Computed values

Compound; Space group; Case; measured; Method; Remark; Result
rhombohedral Co2Pt2Ni3 intermetallic; R-3m, no. 166; -; -; r2SCAN; -; ΔHf 0.02 eV/atom
Ba3NiO4; R-3c; Si substituting for O (next to 1 Ni), 6.25% Si; -; PBEsol; -; computed energy separation between the highest filled and lowest empty states 0.071 eV
tetragonal platinum sulfide PtS; P42/m, no. 84; -; PtS (P42/mmc): optical gap 0.8 eV (298 K); SCAN+rVV10; -; "computed maximum bandgap in the neighbourhood of the Fermi energy 0.383 eV; computed energy separation between the highest filled and lowest empty states 0.383 eV"
rock-salt YS; -; Te replacing S, 1-in-16 replacement; -; r2SCAN; -; energy of substitution 2.16 eV
beta-NiC2O4; -; -; -; SCAN+rVV10; not the ground state; largest local magnetic moment (spin contribution) 1.727 μB
AuBi2Te; R-3m; (11-20) surface, 4.2 Å film; -; r2SCAN; -; workfunction 4.08 eV
triclinic Mg2Sc3Ag3 intermetallic; P-1, no. 2; neutral Mg-on-Ag antisite defect (8-fold site), 32 atoms per supercell, pure elements as reference; -; rMS-RPBEl; doubtful: it includes the strain energy of another functional's geometry; E_f 0.76 eV
cubic perovskite BaMoO3; -; Sn replacing Mo, 1-in-8 replacement; -; HSE06; -; D(E) averaged from about 0.4 eV below to about 0.4 eV above EF 0.239 states/eV per atom
hexagonal V4ZnC2S; P-6m2, no. 187; neutral missing Zn atom, 32 atoms per supercell, pure elements as reference; -; LDA; doubtful: it includes the strain energy of another functional's geometry; E_f 2.41 eV
hexagonal lanthanum platinum arsenide La2PtAs2 (10-10) surface; P63/mmc, no. 194; 11.3 Å thick; -; HSE06; -; computed E_gap 0.00 eV
trigonal Cs3ClBr2 (10-10) surface; P-3m1, no. 164; 4.3 Å thick; -; HISS; -; ionisation energy 6.15 eV
tetragonal double perovskite Cs2AgAuCl6 (100) surface; -; 3.6 Å thick; -; LDA; -; ionisation energy 5.89 eV
orthorhombic In3NAsSb; Imm2, no. 44; -; -; optPBE-vdW; -; D(E) averaged from about 0.4 eV below to about 0.4 eV above EF 0.222 states/eV per atom
Sc4TiSb5; I4/mmm; (001) surface, 14.4 Å film; -; r2SCAN+D3(BJ)-ATM+SOC; doubtful: it includes the strain energy of another functional's geometry; surface energy σ 0.71 J/m²
triclinic bismuth tantalum oxide BiTaO4; P-1, no. 2; Ni replacing Bi (site 2 of 2), dopant: Ni, 12.5%; undoped BiTaO4 (P-1): band gap 2.77 eV (powder, UV-visible diffuse reflectance); HISS; -; "computed maximum bandgap in the neighbourhood of the Fermi energy 3.031 eV; computed energy separation between the highest filled and lowest empty states 3.031 eV; total magnetic moment per cell 1 μB; largest local magnetic moment (spin contribution) 0.924 μB"
hexagonal niobium manganese germanide Nb2Mn3Ge; P63/mmc, no. 194; -; -; PBEsol+DMFT; -; "largest long-lived d-shell local moment in the paramagnetic state 1.292 μB; max. instantaneous d moment 2.362 μB"